First-principles data

orthorhombic S<sub>2</sub>Si
functional: RS-DDH
calculated E<sub>g</sub> (direct): 5.235 eV

Se<sub>2</sub>Sn (space group R-3m), +3% uniaxial strain along [11-20]
functional: HSE06+D3
calculated E<sub>g</sub> (direct): 1.268 eV
ΔE vs. the undeformed cell: 6.693 meV per atom
σ<sub>uniaxial</sub> (tensile > 0): 2.558 GPa
experiment: unstrained Se2Sn (CdI2 type, P-3m1): smallest direct gap 1.62 eV (single crystal, 300 K, forbidden direct transitions, optical absorption edge)

Cd<sub>2</sub>O<sub>5</sub>U (space group C2/c), +2% biaxial strain in the (001) plane
functional: DFT-PBEsol
calculated E<sub>g</sub> (direct): 1.955 eV

C<sub>4</sub>H<sub>6</sub>N<sub>4</sub>O<sub>4</sub> (space group R-3), at 6 GPa
functional: HSE06+D3(BJ)
calculated E<sub>g</sub> (direct): 4.093 eV

CN<sub>2</sub>O<sub>2</sub>Y<sub>2</sub> (space group P6<sub>3</sub>/mmc)
functional: BLYP
calculated E<sub>g</sub> (direct): 4.203 eV

Ag3SO4F (space group P-43m), -3.6% biaxial strain in the (001) plane, other dimensions held
functional: DD-RSH-CAM
calculated E<sub>g</sub> (direct): 5.711 eV

SSe<sub>2</sub> (space group P2<sub>1</sub>), -1.2% biaxial strain in the (001) plane
functional: HSE06+D3
calculated E<sub>g</sub> (direct): 2.576 eV
m<sub>h</sub>* (harmonic average over directions): 1.196 mₑ
ΔE vs. the undeformed cell: 0.446 meV per atom
mean in-plane stress σ<sub>∥</sub> (positive = tensile): -0.129 GPa

Ca<sub>2</sub>Sb<sub>2</sub>Sr<sub>2</sub>Te (space group I4/mmm)
functional: DFT-HSE06
calculated E<sub>g</sub> (direct): 1.028 eV
m<sub>h</sub>* (harmonic average over directions): 0.280 mₑ

AsK<sub>2</sub>PSi (space group Ima2)
functional: DFT-HSE06
calculated E<sub>g</sub> (direct): 2.360 eV

BrH<sub>4</sub>K<sub>5</sub> (space group R-3m)
functional: DFT-HSE06
calculated E<sub>g</sub> (direct): 4.614 eV
median ħω of optical transitions: 8.551 eV

ordered Sn<sub>0.5</sub>Ge<sub>0.5</sub>Se<sub>0.125</sub>S<sub>0.125</sub>Te<sub>0.75</sub> (space group Pm), +2% biaxial strain in the (001) plane, other dimensions held
functional: DFT-HSE06
calculated E<sub>g</sub> (direct): 0.758 eV
ΔE vs. the undeformed cell: 6.863 meV per atom
mean in-plane stress σ<sub>∥</sub> (positive = tensile): 1.923 GPa

ordered PbS<sub>0.4</sub>Se<sub>0.2</sub>Te<sub>0.4</sub> (space group I4mm), at 4 GPa
functional: HSEsol
calculated E<sub>g</sub> (direct): 0.350 eV

Fr<sub>4</sub>P<sub>2</sub>Zn (space group R-3m), on the lattice of Fr4CdP2
functional: DFT-HSE06
calculated E<sub>g</sub> (direct): 1.104 eV

ordered GeSe<sub>0.5</sub>Te<sub>0.5</sub> (space group Cm), +3% biaxial strain in the (001) plane
functional: DFT-HSE06
calculated E<sub>g</sub> (direct): 1.073 eV
ΔE vs. the undeformed cell: 7.345 meV per atom
mean in-plane stress σ<sub>∥</sub> (positive = tensile): 1.536 GPa

Zr3Hf2S7Se3 (space group P3m1)
functional: revPBE0
calculated E<sub>g</sub> (direct): 2.143 eV

CsHTe (space group P2<sub>1</sub>/m), at 0.5 GPa
functional: DFT-HSE06
calculated E<sub>g</sub> (direct): 2.816 eV

ordered In<sub>0.25</sub>Al<sub>0.75</sub>As<sub>0.5</sub>P<sub>0.5</sub> (space group P3m1), -1% uniaxial strain along [11-20]
functional: DD-PBE0
calculated E<sub>g</sub> (direct): 2.239 eV

CdGeI<sub>4</sub> (space group C2/m), at 6 GPa
functional: DFT (LDA)
calculated E<sub>g</sub> (direct): 1.872 eV

ordered K<sub>2</sub>LiAl<sub>0.5</sub>Ga<sub>0.5</sub>P<sub>2</sub> (space group I222)
functional: PBE0
calculated E<sub>g</sub> (direct): 3.302 eV

O<sub>8</sub>SiSrV<sub>2</sub> (space group P-3m1)
functional: HSEsol
remark: doubtful: the cell's symmetry or starting geometry may have kept it from a lower structure
calculated E<sub>g</sub> (direct): 4.438 eV

SrCuSF (space group P4/nmm), -1.2% uniaxial strain along [001]
functional: DFT-HSE06
calculated E<sub>g</sub> (direct): 2.875 eV
median ħω of optical transitions: 7.730 eV
ΔE vs. the undeformed cell: 0.659 meV per atom
σ<sub>uniaxial</sub> (tensile > 0): -0.851 GPa
experiment: unstrained SrCuSF (P4/nmm): band gap 3.1 eV

Pb4GeS2Se3 (space group R-3m)
functional: HSE12s+SOC
remark: doubtful: the gap is so narrow that the bands may be crossed or inverted
calculated E<sub>g</sub> (direct): 0.150 eV

C<sub>6</sub>H<sub>6</sub>INO (space group P2<sub>1</sub>)
functional: RS-DDH
calculated E<sub>g</sub> (direct): 5.948 eV

Ga2BPAs2 (space group Imm2), +1% biaxial strain in the (001) plane
functional: DFT-PBEsol
calculated E<sub>g</sub> (direct): 0.520 eV

ScInN2 (space group R-3m), on the lattice of YScN2
functional: DFT-PBEsol
calculated E<sub>g</sub> (direct): 1.893 eV

C<sub>12</sub>O<sub>12</sub>Ru<sub>4</sub>S<sub>4</sub> (space group I-43m), at 1.5 GPa
functional: GLLB-SC
calculated E<sub>g</sub> (direct): 4.082 eV

SiO2 (space group Cc), +0.75% biaxial strain in the (001) plane
functional: DFT-HSE06
calculated E<sub>g</sub> (direct): 7.386 eV
experiment: unstrained SiO2 (P42/mnm): optical gap 8.75 eV (single crystal, 290 K, optical absorption threshold)

Al<sub>5</sub>AsIn<sub>2</sub>Sb<sub>6</sub> (space group R3m), -4.5% biaxial strain in the (0001) plane
functional: PBEsol0
calculated E<sub>g</sub> (direct): 1.318 eV

ordered CdTe<sub>0.75</sub>Se<sub>0.25</sub> (space group P-43m), +1.6% biaxial strain in the (001) plane
functional: PBEsol+D3
calculated E<sub>g</sub> (direct): 0.369 eV

B<sub>7</sub>NP<sub>6</sub> (space group I-4m2), -1.5% biaxial strain in the (001) plane
functional: mBJ
calculated E<sub>g</sub> (direct): 1.378 eV

C7H8N4S (space group P21), -3% biaxial strain in the (001) plane, other dimensions held
functional: RS-DDH
calculated E<sub>g</sub> (direct): 5.018 eV

Cd<sub>4</sub>PbS<sub>3</sub>Te<sub>2</sub> (space group Cm)
functional: DFT-HSE06
calculated E<sub>g</sub> (direct): 2.108 eV